DFT results

* Ir2NbRu (P4/mmm): r2SCAN meta-GGA electrical resistivity at 300 K 10 uOhm cm
* As2Li2MgZn (P-4m2): rev-vdW-DF2 electron effective mass m* 0.09 m0
* bcc Ru: PET-OMAD-S (machine-learned potential) volume per atom 14 Å^3/atom; vs measured: Ru (P63/mmc): volume 13.57 Å³/atom (diffraction)
* AgAuSe2 (C2/m): DFT (PBEsol) bulk modulus B0 46 GPa
* CsF6LiZr (P312): DFT (PBEsol) reciprocal of the direction-averaged inverse hole effective mass 2.456 m0, shear modulus (VRH average) 10.00 GPa, isotropic Young's modulus in the Voigt–Reuss–Hill (VRH) scheme 26.25 GPa, c11 41.24 GPa, c12 18.71 GPa
* Ru2TaV (P4/mmm): HSE12s volume per atom 14 Å^3/atom
* CuNiRu2 (P4mm), on the lattice of Ru2PtNi: MS1 DOS within ~0.2 eV of EF 1.121 states/eV per atom, ⟨vF⟩ 3.371 10⁵ m/s
* F2TeTh (Pmmn), -2.4% uniaxial strain along [001]: PET-OMat-S (machine-learned potential) strain energy 2.450 meV per atom, tension-positive uniaxial stress -1.716 GPa
* Cu2Se3Si (Imm2), at 0.5 GPa: PET-OMat-S (machine-learned potential) lowest optical-branch frequency at the BZ center (negative for an imaginary mode) 55.13 cm-1
* CdHgMgTe4Zn (Cm): r2SCAN meta-GGA (remark: without LO-TO splitting) maximum zone-center phonon frequency (no LO-TO splitting) 256 cm-1
* Al2Au2GaNiTi3 (Amm2): mBEEF DOS within ~0.2 eV of EF 0.698 states/eV per atom
* In3Ga2N4As (R3m): r2SCAN meta-GGA (remark: without LO-TO splitting) maximum zone-center phonon frequency (no LO-TO splitting) 658 cm-1
* BGa2N2P (Imm2), +1% uniaxial strain along [001]: DFT (PBEsol) lowest optical-branch frequency at the BZ center (negative for an imaginary mode) 166.0 cm-1, direction-averaged lattice contribution to the thermal conductivity at 300 K 74.69 W m⁻¹ K⁻¹, isotropic average of the lattice thermal conductivity tensor at 300 K in the absence of isotopic disorder 79.61 W m⁻¹ K⁻¹
* Ba2O4Ta (I4/mmm), at 2 GPa: r²SCAN+D3(BJ) calculated band gap 0.0 eV
* Cl3FH2Na2 (Pm): r²SCAN+D3(BJ)-ATM total (electronic + ionic) dielectric constant 7
* Cs3Li3P2 (R-3m): DFT-LDA volume per atom 29 Å^3/atom
* Cu2HgSnS4 (I-42m), +0.75% biaxial strain in the (001) plane: r2SCAN meta-GGA lowest optical-branch frequency at the BZ center (negative for an imaginary mode) 44.49 cm-1
* Ag5Fe4 (I4/mmm): r2SCAN meta-GGA (remark: without LO-TO splitting) maximum zone-center phonon frequency (no LO-TO splitting) 270 cm-1
* antiperovskite AlCGd3: PBEsol+U net magnetization 4.3 μB/atom
* MgPd2Cd (Fm-3m): PET-OMat-S (machine-learned potential) volume per atom 17 Å^3/atom
* F4HgSr (P4/mmm): SevenNet-0 (machine-learned potential) volume per atom 16 Å^3/atom
* K3H2F (Immm), at 3 GPa: r²SCAN+D3(BJ) volume per atom 18 Å^3/atom
* C15 TaV2 (Fd-3m): SCAN+rVV10 DOS within ~0.2 eV of EF 1.465 states/eV per atom
* Ag4BaS4Sr (C2/m): PET-OMAD-S (machine-learned potential) volume per atom 22 Å^3/atom